Computed values

Q: What does MACE-MPA-0 (machine-learned potential) give for Nb2O5 (Pmma) (-2% biaxial strain in the (001) plane)?
A: The average volume per atom is 12.8 Å^3/atom.
Experimentally, unstrained Nb2O5 (C2/c) has a volume of 11.91 Å³/atom (diffraction).

Q: What does hybrid DFT (HSE06) give for V3Co (Pm-3n) (+1% biaxial strain in the (110) plane)?
A: The average volume per atom is 12.2 Å^3/atom.

Task: estimate the DFT (PBEsol) result for AuMgRbTe2 (Cmme, No. 67).
Answer: average volume per atom 32.9 Å^3/atom

Task: estimate the DFT (PBEsol) result for AlMo2Ti3 (P4/mmm, No. 123) (at 4 GPa).
Answer: average volume per atom 15.2 Å^3/atom

Task: estimate the DFT (PBEsol) result for TlCuRb2F6 (Fm-3m, No. 225).
Answer: average volume per atom 16.3 Å^3/atom

Q: What does PET-OMAD-S (machine-learned potential) give for MgLaFe (C2/m) (at 2 GPa)?
A: The average volume per atom is 21.9 Å^3/atom.

Task: estimate the vdW-DF-cx result for Br (Cmce, No. 64).
Answer: average volume per atom 29.3 Å^3/atom
Experimentally, Br (Cmce) has a volume of 32.57 Å³/atom (123 K, diffraction).

Task: estimate the PET-OMAD-S (machine-learned potential) result for Sc2YSb3 (I4/mmm, No. 139).
Answer: average volume per atom 25.9 Å^3/atom

Task: estimate the SevenNet-0 (machine-learned potential) result for Ag4CuCo3 (P4/mmm, No. 123).
Answer: average volume per atom 14.7 Å^3/atom

Task: estimate the optB86b-vdW result for He (Im-3m, No. 229) (at 2 GPa).
Answer: average volume per atom 10.8 Å^3/atom

Task: estimate the DFT (PBEsol) result for Cd5ZrSc4 (P4/mmm, No. 123).
Answer: average volume per atom 21.1 Å^3/atom

Q: What does HSE12s give for rock-salt ScP?
A: The average volume per atom is 18.8 Å^3/atom.
Measurements on it find a volume of 18.74 Å³/atom (diffraction).